Calculated properties

With r²SCAN, at 300 K with vibrations, we obtain for Al12Hf8Ta5Ti3 [P6mm] a V(300 K) from r2SCAN with phonon contributions of 17.79 Å3/atom.
Calculations on CrO6V2Zr [R3] with r²SCAN, at 300 K with vibrations yield a V(300 K) from r2SCAN with phonon contributions of 10.85 Å3/atom.
Experiment gives Ca3(BO3)2 (R-3c) a volume of 11.60 Å³/atom (diffraction). With r²SCAN, at 300 K with vibrations, we obtain for Ca3(BO3)2 (tricalcium diborate) [R-3c] a V(300 K) from r2SCAN with phonon contributions of 11.72 Å3/atom.
Calculations on Ni3Zn [Pm-3m] with r²SCAN, at 300 K with vibrations yield a V(300 K) from r2SCAN with phonon contributions of 11.16 Å3/atom.